Simulation summary

Formula; Symmetry; System; Theory; Remark; ω_max(Γ) [1/cm]; experimental value
B2NP; R3m, No. 160; -; r2SCAN meta-GGA; without LO-TO splitting; 988; -
MgHg3Ti2Se8; C2, No. 5; -; PET-OMAD-S+D3(BJ) (machine-learned potential); without LO-TO splitting; 359; -
NbMnCoAl; F-43m, No. 216; -; r2SCAN meta-GGA; without LO-TO splitting; 341; -
ReSSe; R3m, No. 160; -; optB88-vdW; without LO-TO splitting; 352; -
MgTa11Si8; P4/m, No. 83; -; PET-OMat-S (machine-learned potential); without LO-TO splitting; 454; -
CdHgSe2; P3m1; +1.5% uniaxial strain along [1-100]; PET-OMat-S (machine-learned potential); without LO-TO splitting; 168; -
SrAg4PbO4; C2; -; DFT (PBE); without LO-TO splitting; 471; -
WNiAl2; Fm-3m, No. 225; -; MACE-MPA-0 (machine-learned potential); without LO-TO splitting; 322; -
Cu2InGaO4; P-3m1, No. 164; -; SevenNet-0 (machine-learned potential); without LO-TO splitting; 719; -
NaAu3Se2; P-3m1, No. 164; -; MACE-MPA-0 (machine-learned potential); without LO-TO splitting; 230; -
ZrSiN2; Pmmn, No. 59; -; PET-OMat-S (machine-learned potential); without LO-TO splitting; 734; -
SnSi7; P-43m, No. 215; uniaxially strained by +1% along [110]; PET-OMat-S (machine-learned potential); without LO-TO splitting; 474; -
delafossite CuAlO2; R-3m, No. 166; -; DFT (PBEsol); without LO-TO splitting; 753; highest zone-centre phonon = 773 cm⁻¹ (delafossite 3R, powder, 300 K, Raman spectroscopy)
WMo; R-3m, No. 166; -; DFT (PBEsol); without LO-TO splitting; 229; -
cubic BaZrO3; -; uniaxially strained by +1.2% along [111]; revPBE; without LO-TO splitting; 470; unstrained BaZrO3 (cubic perovskite, Pm-3m): highest zone-centre phonon = 516 cm⁻¹ (single crystal, infrared reflectivity with Kramers-Kronig analysis)
Cu4NH; P-43m, No. 215; (001)-plane biaxial strain: +2.4%, cell clamped out of plane; PET-OMat-S (machine-learned potential); without LO-TO splitting; 1104; -
rutile TiO2; P42/mnm; -1.2% uniaxial strain along [001]; DFT (PBE); without LO-TO splitting; 771; unstrained TiO2 (rutile, P42/mnm): highest zone-centre phonon = 826 cm⁻¹ (Raman-active B2g mode)
PbI2; -; nanosheet, biaxially strained in plane by -1%; TPSS; without LO-TO splitting; 121; -
CuAu-ordered AlGaN2; P-4m2, No. 115; -; DFT (PBE); without LO-TO splitting; 671; -
InAlAsSb; P3m1, No. 156; -; MACE-MPA-0 (machine-learned potential); without LO-TO splitting; 275; -
TlPbI3; Cmcm, No. 63; -; DFT (PBEsol); without LO-TO splitting; 106; -
HfWVC3; P-3m1; at 10 GPa; DFT (PBE); without LO-TO splitting; 717; -
half-Heusler VFeSb; -; -; DFT (PBE); without LO-TO splitting; 270; -
zinc-blende ZnS; F-43m; -; DFT (PBEsol); without LO-TO splitting; 280; highest zone-centre phonon = 276.9 cm⁻¹ (inelastic neutron scattering at room temperature)